| compound | symmetry | functional | remark | result | experiment |
|---|---|---|---|---|---|
| Ta$_{6}$C$_{3}$N | No. 146 | r²SCAN | metallic, and in good metals electrons carry most of the heat | electronic heat conductivity λ$_{e}$ at 300 K by the Wiedemann–Franz–Lorenz law 9.1 W/(m K); K/μ 2.13; longitudinal wave velocity 5.73 km/s; shear wave velocity 3.08 km/s; Debye velocity 3.44 km/s; θ$_{D}$ 439 K; theoretical minimum κ$_{L}$ 1.2 W/(m K) | - |
| NbZn$_{2}$Ga | No. 123 | r²SCAN | metallic, and in good metals electrons carry most of the heat | electronic heat conductivity λ$_{e}$ at 300 K by the Wiedemann–Franz–Lorenz law 100 W/(m K); K/μ 1.57; longitudinal wave velocity 5.64 km/s; shear wave velocity 3.31 km/s; Debye velocity 3.67 km/s; θ$_{D}$ 444 K; theoretical minimum κ$_{L}$ 1.1 W/(m K) | - |
| TiNiCuZn | No. 216 | r²SCAN | metallic, and in good metals electrons carry most of the heat | electronic heat conductivity λ$_{e}$ at 300 K by the Wiedemann–Franz–Lorenz law 16 W/(m K); K/μ 2.89; longitudinal wave velocity 5.54 km/s; shear wave velocity 2.69 km/s; Debye velocity 3.03 km/s; θ$_{D}$ 387 K; theoretical minimum κ$_{L}$ 1.1 W/(m K) | - |
| LaPdCuAl$_{5}$ | No. 44 | r²SCAN | metallic, and in good metals electrons carry most of the heat | electronic heat conductivity λ$_{e}$ at 300 K by the Wiedemann–Franz–Lorenz law 37 W/(m K); K/μ 1.69; longitudinal wave velocity 5.90 km/s; shear wave velocity 3.40 km/s; Debye velocity 3.77 km/s; θ$_{D}$ 428 K; theoretical minimum κ$_{L}$ 1.0 W/(m K) | - |
| YRhPt | No. 74 | r²SCAN | metallic, and in good metals electrons carry most of the heat | electronic heat conductivity λ$_{e}$ at 300 K by the Wiedemann–Franz–Lorenz law 20 W/(m K); K/μ 2.44; longitudinal wave velocity 4.77 km/s; shear wave velocity 2.45 km/s; Debye velocity 2.75 km/s; θ$_{D}$ 312 K; theoretical minimum κ$_{L}$ 0.78 W/(m K) | - |
| Hf4InSnN2 | P-6m2 | r²SCAN | metallic, and in good metals electrons carry most of the heat | electronic heat conductivity λ$_{e}$ at 300 K by the Wiedemann–Franz–Lorenz law 29 W/(m K); K/μ 1.76; longitudinal wave velocity 4.79 km/s; shear wave velocity 2.72 km/s; Debye velocity 3.03 km/s; θ$_{D}$ 353 K; theoretical minimum κ$_{L}$ 0.87 W/(m K) | - |
| IrSi$_{2}$ | No. 64 | r²SCAN | metallic, and in good metals electrons carry most of the heat | electronic heat conductivity λ$_{e}$ at 300 K by the Wiedemann–Franz–Lorenz law 46 W/(m K); K/μ 2.24; longitudinal wave velocity 6.05 km/s; shear wave velocity 3.20 km/s; Debye velocity 3.58 km/s; θ$_{D}$ 435 K; theoretical minimum κ$_{L}$ 1.2 W/(m K) | - |
| NiPtSi$_{2}$ | No. 11 | r²SCAN | metallic, and in good metals electrons carry most of the heat | electronic heat conductivity λ$_{e}$ at 300 K by the Wiedemann–Franz–Lorenz law 34 W/(m K); K/μ 2.18; longitudinal wave velocity 5.64 km/s; shear wave velocity 3.01 km/s; Debye velocity 3.36 km/s; θ$_{D}$ 420 K; theoretical minimum κ$_{L}$ 1.1 W/(m K) | - |
| SrAuSn$_{3}$ | No. 107 | r²SCAN | metallic, and in good metals electrons carry most of the heat | electronic heat conductivity λ$_{e}$ at 300 K by the Wiedemann–Franz–Lorenz law 22 W/(m K); K/μ 5.42; longitudinal wave velocity 3.06 km/s; shear wave velocity 1.18 km/s; Debye velocity 1.33 km/s; θ$_{D}$ 131 K; theoretical minimum κ$_{L}$ 0.33 W/(m K) | - |
| MoNi$_{2}$ | No. 63 | r²SCAN | metallic, and in good metals electrons carry most of the heat | electronic heat conductivity λ$_{e}$ at 300 K by the Wiedemann–Franz–Lorenz law 44 W/(m K); K/μ 2.84; longitudinal wave velocity 6.21 km/s; shear wave velocity 3.04 km/s; Debye velocity 3.41 km/s; θ$_{D}$ 443 K; theoretical minimum κ$_{L}$ 1.3 W/(m K) | - |
| ZrCu$_{4}$Au | No. 216 | r²SCAN | metallic, and in good metals electrons carry most of the heat | electronic heat conductivity λ$_{e}$ at 300 K by the Wiedemann–Franz–Lorenz law 20 W/(m K); K/μ 2.25; longitudinal wave velocity 4.95 km/s; shear wave velocity 2.61 km/s; Debye velocity 2.92 km/s; θ$_{D}$ 363 K; theoretical minimum κ$_{L}$ 0.98 W/(m K) | - |
| HfTa$_{2}$Al$_{4}$ | No. 139 | r²SCAN | metallic, and in good metals electrons carry most of the heat | electronic heat conductivity λ$_{e}$ at 300 K by the Wiedemann–Franz–Lorenz law 17 W/(m K); K/μ 1.50; longitudinal wave velocity 5.59 km/s; shear wave velocity 3.32 km/s; Debye velocity 3.68 km/s; θ$_{D}$ 424 K; theoretical minimum κ$_{L}$ 1.0 W/(m K) | - |
| MgCuGe | No. 129 | r²SCAN | metallic, and in good metals electrons carry most of the heat | electronic heat conductivity λ$_{e}$ at 300 K by the Wiedemann–Franz–Lorenz law 82 W/(m K); K/μ 2.06; longitudinal wave velocity 5.02 km/s; shear wave velocity 2.73 km/s; Debye velocity 3.04 km/s; θ$_{D}$ 357 K; theoretical minimum κ$_{L}$ 0.90 W/(m K) | - |
| B2 LaMg | Pm-3m | r²SCAN | metallic, and in good metals electrons carry most of the heat | electronic heat conductivity λ$_{e}$ at 300 K by the Wiedemann–Franz–Lorenz law 12 W/(m K); K/μ 1.65; longitudinal wave velocity 3.80 km/s; shear wave velocity 2.20 km/s; Debye velocity 2.44 km/s; θ$_{D}$ 230 K; theoretical minimum κ$_{L}$ 0.46 W/(m K) | - |
| HfAu$_{3}$ | No. 59 | r²SCAN | metallic, and in good metals electrons carry most of the heat | electronic heat conductivity λ$_{e}$ at 300 K by the Wiedemann–Franz–Lorenz law 35 W/(m K); K/μ 3.20; longitudinal wave velocity 3.66 km/s; shear wave velocity 1.72 km/s; Debye velocity 1.93 km/s; θ$_{D}$ 220 K; theoretical minimum κ$_{L}$ 0.58 W/(m K) | - |
| PtAg3 | Pm-3m | r²SCAN | metallic, and in good metals electrons carry most of the heat | electronic heat conductivity λ$_{e}$ at 300 K by the Wiedemann–Franz–Lorenz law 280 W/(m K); K/μ 3.81; longitudinal wave velocity 3.78 km/s; shear wave velocity 1.66 km/s; Debye velocity 1.88 km/s; θ$_{D}$ 219 K; theoretical minimum κ$_{L}$ 0.61 W/(m K) | - |
| CaCu$_{2}$Si$_{2}$ | No. 139 | r²SCAN | metallic, and in good metals electrons carry most of the heat | electronic heat conductivity λ$_{e}$ at 300 K by the Wiedemann–Franz–Lorenz law 86 W/(m K); K/μ 1.66; longitudinal wave velocity 6.27 km/s; shear wave velocity 3.63 km/s; Debye velocity 4.03 km/s; θ$_{D}$ 475 K; theoretical minimum κ$_{L}$ 1.2 W/(m K) | - |
| body-centered cubic columbium | - | r²SCAN | metallic, and in good metals electrons carry most of the heat | electronic heat conductivity λ$_{e}$ at 300 K by the Wiedemann–Franz–Lorenz law 38 W/(m K); shear wave velocity 1.67 km/s; Debye velocity 1.90 km/s; θ$_{D}$ 216 K; theoretical minimum κ$_{L}$ 0.67 W/(m K) | transverse speed of sound = 2.1 km/s (polycrystal, 293 K), Debye temperature = 275 K (low-temperature value) |
| PtAuIn2 | P-3m1 | r²SCAN | metallic, and in good metals electrons carry most of the heat | electronic heat conductivity λ$_{e}$ at 300 K by the Wiedemann–Franz–Lorenz law 94 W/(m K); K/μ 4.56; longitudinal wave velocity 3.33 km/s; shear wave velocity 1.37 km/s; Debye velocity 1.55 km/s; θ$_{D}$ 167 K; theoretical minimum κ$_{L}$ 0.44 W/(m K) | - |
| Y2Pt2Zn | Immm | r²SCAN | metallic, and in good metals electrons carry most of the heat | electronic heat conductivity λ$_{e}$ at 300 K by the Wiedemann–Franz–Lorenz law 27 W/(m K); K/μ 2.93; longitudinal wave velocity 4.10 km/s; shear wave velocity 1.99 km/s; Debye velocity 2.23 km/s; θ$_{D}$ 243 K; theoretical minimum κ$_{L}$ 0.60 W/(m K) | - |
| BaGaSi | No. 187 | r²SCAN | metallic, and in good metals electrons carry most of the heat | PBEsol Wiedemann-Franz electronic thermal conductivity κ$_{el}$ at 300 K 5.8 W/(m K); K/μ 1.24; longitudinal wave velocity 4.80 km/s; shear wave velocity 2.99 km/s; Debye velocity 3.30 km/s; θ$_{D}$ 328 K; theoretical minimum κ$_{L}$ 0.67 W/(m K) | - |
| Sc$_{4}$TaN$_{5}$ | No. 71 | r²SCAN | metallic, and in good metals electrons carry most of the heat | electronic heat conductivity λ$_{e}$ at 300 K by the Wiedemann–Franz–Lorenz law 16 W/(m K); K/μ 1.32; longitudinal wave velocity 8.68 km/s; shear wave velocity 5.33 km/s; Debye velocity 5.88 km/s; θ$_{D}$ 786 K; theoretical minimum κ$_{L}$ 2.2 W/(m K) | - |
| MgNi4As2 | P42/mnm | r²SCAN | metallic, and in good metals electrons carry most of the heat | electronic heat conductivity λ$_{e}$ at 300 K by the Wiedemann–Franz–Lorenz law 24 W/(m K); K/μ 3.45; longitudinal wave velocity 5.34 km/s; shear wave velocity 2.44 km/s; Debye velocity 2.75 km/s; θ$_{D}$ 346 K; theoretical minimum κ$_{L}$ 1.0 W/(m K) | - |
| zirconium silicon sulfide (ZrSiS) | No. 129 | r²SCAN | metallic, and in good metals electrons carry most of the heat | electronic heat conductivity λ$_{e}$ at 300 K by the Wiedemann–Franz–Lorenz law 38 W/(m K); K/μ 1.41; longitudinal wave velocity 7.26 km/s; shear wave velocity 4.38 km/s; Debye velocity 4.85 km/s; θ$_{D}$ 560 K; theoretical minimum κ$_{L}$ 1.3 W/(m K) | - |
| TiZn$_{3}$ | No. 194 | r²SCAN | metallic, and in good metals electrons carry most of the heat | electronic heat conductivity λ$_{e}$ at 300 K by the Wiedemann–Franz–Lorenz law 25 W/(m K); K/μ 2.32; longitudinal wave velocity 5.09 km/s; shear wave velocity 2.66 km/s; Debye velocity 2.98 km/s; θ$_{D}$ 364 K; theoretical minimum κ$_{L}$ 0.98 W/(m K) | - |
| BiPdSe | No. 198 | r²SCAN | metallic, and in good metals electrons carry most of the heat | electronic heat conductivity λ$_{e}$ at 300 K by the Wiedemann–Franz–Lorenz law 15 W/(m K); K/μ 2.82; longitudinal wave velocity 3.65 km/s; shear wave velocity 1.79 km/s; Debye velocity 2.01 km/s; θ$_{D}$ 211 K; theoretical minimum κ$_{L}$ 0.50 W/(m K) | Debye temperature = 186 K (calorimetric, low-temperature heat capacity) |
| Tb$_{3}$SiBr$_{3}$ | No. 214 | r2SCAN+rVV10 | metallic, and in good metals electrons carry most of the heat | κ$_{e}$ at 300 K (Wiedemann–Franz, r2SCAN) 8.3 W/(m K); K/μ 1.55; longitudinal wave velocity 3.55 km/s; shear wave velocity 2.09 km/s; Debye velocity 2.31 km/s; θ$_{D}$ 229 K; theoretical minimum κ$_{L}$ 0.48 W/(m K) | - |
| CsCl-type MgAg | - | r²SCAN | metallic, and in good metals electrons carry most of the heat | electronic heat conductivity λ$_{e}$ at 300 K by the Wiedemann–Franz–Lorenz law 200 W/(m K); K/μ 2.20; longitudinal wave velocity 4.32 km/s; shear wave velocity 2.30 km/s; Debye velocity 2.57 km/s; θ$_{D}$ 292 K; theoretical minimum κ$_{L}$ 0.72 W/(m K) | - |
| NaCu$_{4}$S$_{4}$ | No. 164 | r²SCAN | metallic, and in good metals electrons carry most of the heat | electronic heat conductivity λ$_{e}$ at 300 K by the Wiedemann–Franz–Lorenz law 26 W/(m K); K/μ 2.83; longitudinal wave velocity 4.67 km/s; shear wave velocity 2.29 km/s; Debye velocity 2.57 km/s; θ$_{D}$ 299 K; theoretical minimum κ$_{L}$ 0.78 W/(m K) | - |
| NbPd$_{6}$Ga | No. 123 | r²SCAN | metallic, and in good metals electrons carry most of the heat | PBEsol Wiedemann-Franz electronic thermal conductivity κ$_{el}$ at 300 K 28 W/(m K); K/μ 2.36; longitudinal wave velocity 5.21 km/s; shear wave velocity 2.71 km/s; Debye velocity 3.03 km/s; θ$_{D}$ 366 K; theoretical minimum κ$_{L}$ 0.97 W/(m K) | - |
| HfIrGa5 | P4/mmm | r²SCAN | metallic, and in good metals electrons carry most of the heat | electronic heat conductivity λ$_{e}$ at 300 K by the Wiedemann–Franz–Lorenz law 24 W/(m K); K/μ 2.68; longitudinal wave velocity 4.32 km/s; shear wave velocity 2.16 km/s; Debye velocity 2.42 km/s; θ$_{D}$ 281 K; theoretical minimum κ$_{L}$ 0.73 W/(m K) | - |
| Zr4C2SbSe | P-6m2 | r²SCAN | metallic, and in good metals electrons carry most of the heat | electronic heat conductivity λ$_{e}$ at 300 K by the Wiedemann–Franz–Lorenz law 20 W/(m K); K/μ 1.96; longitudinal wave velocity 5.99 km/s; shear wave velocity 3.30 km/s; Debye velocity 3.68 km/s; θ$_{D}$ 424 K; theoretical minimum κ$_{L}$ 1.0 W/(m K) | - |